Simulation summary

Compound; Symmetry; Case; Theory; Remark; Result; lab value
C12H12Br4CuN2; #2; -; r2SCAN+D3(BJ); doubtful: a missing or small moment may come from starting with too little spin, or none; density of states within about 0.4 eV of the Fermi level 0.087 states/eV per atom; -
CoNiGa2; #6; -; DFT-PBEsol; -; volume 12 Å³ per atom; -
cubic SrCl2; -; -; HSE06+D3; -; "density 3.108 g/cm³; mean distance to the nearest neighbour 3.019 Å; lattice constant a 6.971 Å; shortest distance from Sr to another atom 3.019 Å"; density 3.052 g/cm³ (fluorite, 300 K, X-ray density), a = 6.971 Å (diffraction)
pyrite-type PdS2; #205; at a pressure of 4 GPa; PET-OMAD-S (machine-learned potential); -; volume 16 Å³ per atom; PdS2 (Pbca) at ambient pressure: volume 18.99 Å³/atom (diffraction)
Cu2SnS3; Cc; -; DFT-PBEsol; -; "lattice constant a 6.595 Å; lattice constant b 11.42 Å; lattice constant c 6.620 Å; density 4.839 g/cm³; mean distance to the nearest neighbour 2.295 Å; β of the conventional cell 109.7 °"; a = 6.653, b = 11.537, c = 6.665 Å (single crystal, single-crystal X-ray diffraction, on the paper's own axes), density 4.708 g/cm³ (monoclinic, single crystal, X-ray density)
BaAl2ZrO6; #14; at a pressure of 5 GPa; vdW-DF-C09; doubtful; electron effective mass 0.85 electron masses; -
PbSb2O6; #51; -; MACE-MPA-0 (machine-learned potential); without LO-TO splitting; highest zone-center phonon 844 cm⁻¹; -
SiCl2F3I; Cmce; at 0.5 GPa; rVV10; -; electron effective mass 1.29 electron masses; -